DFT-r2SCAN predicts that the (100) surface plane of Hf2GaSi (Pmn2_1, no. 31) (7.4 Å film) has a vacuum work function of 4.1 eV.

DFT-PBE predicts that the (100) surface of Hf5C2N3 (R-3m) (8.4 Å film) has a vacuum work function of 4.8 eV.

DFT-PBEsol predicts that the (100) surface plane of T′-lanthanum cuprate (I4/mmm, no. 139) (7.9 Å film) has a vacuum work function of 4.6 eV.

DFT-PBE gives the (001) surface of Ta2NbGe6 (C222) (13.6 Å film) a vacuum work function of 4.4 eV.

optB88-vdW predicts that the (001) surface plane of CoAl6 (C2/m, no. 12) (6.3 Å film) has a vacuum work function of 4.2 eV.

DFT-PBEsol gives the (100) surface of MnP-type WP (Pnma) (8.6 Å film) a vacuum work function of 5.0 eV.

DFT-PBE predicts that the (001) surface of Fe2C (Pnnm) (4.2 Å film) has a vacuum work function of 4.2 eV.

DFT-PBEsol gives the (11-20) surface of HfZr (P-6m2) (9.7 Å film) a vacuum work function of 3.2 eV.

DFT (LDA) predicts that the (001) surface plane of ZrNi4As2 (P4_2/mnm, no. 136) (5.6 Å film) has a vacuum work function of 4.7 eV.

RPBE predicts that the (010) surface of ZrTaMo (Cmmm) (20.8 Å film) has a vacuum work function of 4.1 eV.

DFT-PBEsol predicts that the (001) surface of Nb (Im-3m) (11.4 Å film) has a vacuum work function of 3.6 eV. Measurements on it find a work function of 4.02 eV (bcc, single crystal, (001) face).

DFT-r2SCAN gives the (11-20) surface of BaAu2 (P6/mmm) (7.2 Å film) a vacuum work function of 3.1 eV.

DFT-PBEsol gives the (001) surface plane of fcc iron (Fm-3m, no. 225) (7.0 Å film) (remark: not the ground state) a vacuum work function of 4.5 eV. As measured, Fe (γ, Fm-3m) has a work function of 4.31 eV (thermionic).

DFT-PBEsol gives the neutral tin vacancy (VSn) in a sheet of SnSb2Te4 (28-atom cell) a vacuum work function of 5.0 eV.

PBE+D3(BJ) gives an ultrathin sheet of 1T-titanium diselenide (2 layers) a vacuum work function of 5.3 eV.

DFT (LDA) predicts that the (001) surface plane of ZnAl2 (Immm, no. 71) (16.9 Å film) has a vacuum work function of 4.1 eV.

DFT-PBE gives the (100) surface plane of Co6Pd (C2/m, no. 12) (12.6 Å film) a vacuum work function of 4.6 eV.

DFT-PBE predicts that the (11-20) surface plane of SiC (silicon carbide) (P6_3/mmc, no. 194) (4.3 Å film) has a vacuum work function of 5.6 eV. In experiments on SiC (phase not stated), the work function is 3.5 eV (thermionic emission).

DFT-PBEsol predicts that a film, in (111) orientation, of Zr3Al (about 8 Å thick, with Tl for the outermost Al) has a vacuum work function of 4.2 eV.

DFT (LDA) predicts that the (10-10) surface plane of GaSe (gallium(II) selenide) (P6_3/mmc, no. 194) (9.8 Å film) has a vacuum work function of 5.1 eV. Measurements on GaSe (P-6m2) find a work function of 5.2 eV (ultraviolet photoemission in ultrahigh vacuum).

DFT-PBE predicts that a film, in (001) orientation, of CoPt (about 9 Å thick ({10-10} on the underlying hexagonal axes), with Fe for the outermost Pt) has a vacuum work function of 4.8 eV.

DFT-PBEsol predicts that a sheet of NbHfSe2Te2 (P2/m) (1 layer) has a vacuum work function of 4.8 eV.

DFT-PBEsol predicts that the (110) surface plane of WAlAs (I4mm, no. 107) (7.0 Å film) has a vacuum work function of 4.2 eV.

DFT-PBEsol gives the (010) surface plane of orthorhombic iron tetraboride (10.5 Å film) (remark: doubtful) a vacuum work function of 5.8 eV.

DFT-PBEsol predicts that the (110) surface of MoGeSi (I4mm) (9.2 Å film) has a vacuum work function of 4.3 eV.

DFT-PBE gives a film, in (010) orientation, of NbWSi4 (about 12 Å thick ({001} on the underlying tetragonal axes), with Al for the outermost Si) a vacuum work function of 3.3 eV.

DFT-PBEsol predicts that the (010) surface plane of RhCo4 (Immm, no. 71) (3.5 Å film) has a vacuum work function of 4.7 eV.

rSCAN predicts that a sheet of HfVSe4 (C2/m) (2 layers) has a vacuum work function of 5.8 eV.

DFT-PBE gives the (110) surface plane of PtPd (I4_1/amd, no. 141) (5.6 Å film) a vacuum work function of 5.2 eV.

PBE+D3(BJ) gives the (110) surface of LiZn (Pm-3m) (6.4 Å film) a vacuum work function of 3.6 eV.

DFT-r2SCAN predicts that the (110) surface of BaSrCa8 (P4/m) (12.4 Å film) has a vacuum work function of 2.8 eV.

RPBE gives the (10-10) surface of AuCuSn2 (P-3m1) (7.3 Å film) a vacuum work function of 3.9 eV.